Calculated properties

DFT-r2SCAN gives Al4P3Sb (space group Cm) (on the lattice of Ga4P3Sb) a theoretical smallest direct gap of 1.033 eV.

WC gives ferroelectric orthorhombic HfO$_{2}$ a theoretical smallest direct gap of 4.499 eV. In experiments on HfO2 (monoclinic, P21/c), the smallest direct gap is 5.61 eV (powder, 300 K, diffuse reflectance).

HSE06@PBE predicts that an atomically thin sheet of ordered Hf$_{0.5}$Zr$_{0.5}$PF has a theoretical smallest direct gap of 1.650 eV.

DFT-r2SCAN predicts that GaAlBAs3 (space group C2221) has a theoretical smallest direct gap of 1.475 eV.

GFN1-xTB (tight binding) predicts that 2H-WS2 (space group P63/mmc) (+3% biaxial strain in the (0001) plane) has a theoretical smallest direct gap of 1.691 eV. Experiment gives WS2 (P63/mmc) a smallest direct gap of 1.97 eV (roughly, as the A exciton's energy, at an unstated temperature, by spectroscopic ellipsometry, on exfoliated multilayer flakes).

optB88-vdW predicts that rock-salt CaS (space group Fm$\bar{3}$m) (-0.75% (001) biaxial strain) has a theoretical smallest direct gap of 3.122 eV. When unstrained CaS (NaCl structure, Fm-3m) is measured, the smallest direct gap is 5.34 eV (2 K, at X).

HSE06@PBE gives ilmenite-type LiNbO3 (space group R-3) a theoretical smallest direct gap of 5.909 eV. Experimentally, LiNbO3 (R3c) has a smallest direct gap of 4.0 eV (single crystal, 298 K, direct transition).

DFT-r2SCAN predicts that 18R-ZnS (space group R3m) has a theoretical smallest direct gap of 2.593 eV. In the lab, ZnS (β, F-43m) shows a band gap of 3.6 eV (0 K).